First-principles data

[DFT (r2SCAN)] Ba2CaTi3O9 in Cmmm: electron effective mass = 0.62 m_e
[DFT (r2SCAN)] MgZnO2 in R3m, +1.2% biaxial strain in the (0001) plane (remark: without LO-TO splitting): maximum zone-center phonon frequency (no LO-TO splitting) = 547 1/cm
[DFT (PBE)] cupric oxide (CuO) in P63mc: single-crystal elastic constant C13 = 114.6 GPa, single-crystal elastic constant C33 = 228.8 GPa, single-crystal elastic constant C44 = 16.07 GPa, Poisson's ratio (Voigt–Reuss–Hill average) = 0.427, speed of sound (longitudinal, polycrystalline) = 5.260 km/s, transverse acoustic velocity v_T in polycrystalline form = 1.881 km/s; vs measured: CuO (C2/c): Poisson's ratio 0.31 (polycrystal, measured elastic data extrapolated to full density)
[PET-OMat-S (machine-learned potential)] Hf2ZrNbO8 in P-4m2, +2.4% (001) biaxial strain: cell volume per atom = 11.7 Å^3/atom
[DFT (PBE)] Bi2O3 in P-3m1, at 4.5 GPa: (V − V_0)/V_0 = -3.636 %
[rev-vdW-DF2] ZrPbS4 in P3m1 (remark: doubtful: the gap is so narrow that the bands may be inverted): electron effective mass = 0.60 m_e
[DFT (PBEsol)] CoNiSi4 in C2/m: lattice constant a = 12.50 angstrom, b-axis length = 3.769 angstrom, c-axis length = 6.540 angstrom, ρ = 5.035 g/cm3, average nearest-neighbor distance = 2.293 angstrom, angle between the a and c axes of the conventional cell = 100.0 deg
[DFT (r2SCAN)] BaSrZr2O6 in P4/mmm: cell volume per atom = 14.6 Å^3/atom
[revTPSS] Mg2SnTiO6 in P4/mmm: calculated band-gap energy = 1.05 eV
[DFT (PBEsol)] Ni in Fm-3m, spins alternating (111) planes: ρ = 9.440 g/cm3, average nearest-neighbor distance = 2.444 angstrom; vs measured: Ni (Fm-3m): density 8.9 g/cm³ (fibre)
[r²SCAN0] Ca2ZrTiO6 in Fm-3m: calculated smallest direct gap = 5.102 eV
[revTPSS] AuBiF4 in Cmmm (remark: doubtful: it includes the strain energy of another functional's geometry): ΔH_f = -1.49 eV atom⁻¹